Simulation summary

r2SCAN gives hexagonal ZnMo$_4$GeC$_2$ in P-6m2 a volume of 13.2 Å³/atom.
r2SCAN predicts that orthorhombic TiZnCsOF$_5$ in Imma has a volume of 15.4 Å³/atom.
r2SCAN+rVV10 predicts that orthorhombic AmRb$_2$Cl$_5$ in Pnma has a volume of 28.9 Å³/atom.
r2SCAN predicts that orthorhombic AuTi$_6$C$_4$ in Cmcm has a volume of 12.2 Å³/atom.
r2SCAN+U predicts that Mn2ScO6 in P-31m has a volume of 10.3 Å³/atom.
r2SCAN+rVV10 predicts that monoclinic AlRb$_6$As$_3$ in P2$_1$/m has a volume of 33.8 Å³/atom.
r2SCAN predicts that TiNiRhAu in Pmmm has a volume of 14.0 Å³/atom.
r2SCAN predicts that Ra2MgRuO6 in Fm-3m has a volume of 13.7 Å³/atom.
r2SCAN gives tetragonal Al$_2$InSc$_9$ in P4/mmm a volume of 22.3 Å³/atom.
r2SCAN gives monoclinic Au$_3$AgCu in C2/m a volume of 16.6 Å³/atom.
r2SCAN+rVV10 gives trigonal HgCsSbCl$_6$ in P312 a volume of 35.0 Å³/atom.
Experiment gives TmTl3 (Pm-3m) a volume of 25.22 Å³/atom (diffraction). r2SCAN predicts that TmTl3 in Pm-3m has a volume of 25.9 Å³/atom.
r2SCAN gives cubic IrRuScY in F-43m a volume of 18.0 Å³/atom.
r2SCAN gives tetragonal ZnAuNb in P4/nmm a volume of 16.4 Å³/atom.
r2SCAN predicts that orthorhombic In$_5$Ag$_3$La$_2$ in Cmc2$_1$ has a volume of 24.4 Å³/atom.
r2SCAN predicts that monoclinic Al$_7$Ga$_4$Y$_3$ in C2/m has a volume of 18.8 Å³/atom.
r2SCAN+U gives monoclinic NiLiCs$_2$F$_6$ in C2/m a volume of 16.6 Å³/atom.
r2SCAN predicts that orthorhombic Hf$_2$AcLiN$_4$ in Cmcm has a volume of 12.8 Å³/atom.
r2SCAN predicts that tetragonal ScY$_4$As$_5$ in I4/m has a volume of 23.9 Å³/atom.
r2SCAN+rVV10 predicts that triclinic Na$_2$Mg(SO$_3$)$_2$·2H$_2$O in P-1 has a volume of 11.1 Å³/atom.
r2SCAN gives orthorhombic Ga$_4$SrRaO$_8$ in Imm2 a volume of 14.9 Å³/atom.
r2SCAN predicts that Ca2Au3Al in Cm has a volume of 21.9 Å³/atom.
r2SCAN+rVV10 gives rhombohedral Np$_3$PbCs$_2$S$_8$ in R3m a volume of 33.9 Å³/atom.
When CaAs (P-62m) is measured, the volume is 26.39 Å³/atom (diffraction). r2SCAN+rVV10 gives hexagonal CaAs in P6$_3$/mmc a volume of 25.8 Å³/atom.